DFT results

orthorhombic TiZrSrBaO6 (Pmm2, #25)
functional: DFT-HSE06
calculated smallest direct gap: 3.972 eV

SrCaHf2O6 (P4/mmm), at 8 GPa
functional: HSE06@PBE
calculated smallest direct gap: 5.763 eV

rhombohedral NbTaLiNaO6 (R3, #146), -0.75% biaxial strain parallel to (0001)
functional: vdW-DF-cx
calculated smallest direct gap: 3.092 eV

cubic perovskite lanthanum aluminium oxide
functional: GW (G0W0@PBE)
calculated smallest direct gap: 4.971 eV
measured: LaAlO3 (R-3c): band gap 5.6 eV (single crystal, optical measurement)